cubic germanium telluride by revPBE → volume per atom 28.7 Å^3/atom; vs measured: volume = 27.16 Å³/atom (diffraction)
HfTiO4 in I-4m2, at 5 GPa by PBE+U → volume per atom 12.9 Å^3/atom
Cd2CuO3 in Immm, orthorhombic, (100) plane strained biaxially by +1% by PET-OMAD-S (machine-learned potential) → volume per atom 12.1 Å^3/atom
Ga3Al2P4As in Cm, monoclinic by GGA-PBEsol → volume per atom 20.7 Å^3/atom
La3ScO6 in R3, rhombohedral by GGA-PBEsol → volume per atom 17.2 Å^3/atom
TaNbV2N4 in Pmm2, orthorhombic by GGA-PBEsol → volume per atom 9.6 Å^3/atom
TiGeSiO6 in P2, monoclinic, -1.2% strain applied along the [001] axis by GGA-PBEsol → volume per atom 16.6 Å^3/atom
arsenopyrite iron arsenic sulfide, (100) plane strained biaxially by -1.5% by DFT-LDA (remark: doubtful) → volume per atom 13.4 Å^3/atom; vs measured: unstrained FeAsS (P21/c): volume = 14.62 Å³/atom (diffraction)
VCuO4 in Imma, orthorhombic, +3% strain applied along the [001] axis by GGA-PBE → volume per atom 12.2 Å^3/atom
BaCaPb2O6 in P4/mmm by DFT-LDA → volume per atom 14.7 Å^3/atom
CdMg3SeTe3 in P4/mmm, tetragonal by GGA-PBEsol → volume per atom 24.9 Å^3/atom
MgCoGaO4 in Imma by PBE+U → volume per atom 10.2 Å^3/atom